Simulation summary

- distorted inverse spinel LiCuVO4: HSEsol atomic volume 10 Å³/atom [measured: volume = 10.29 Å³/atom (diffraction)]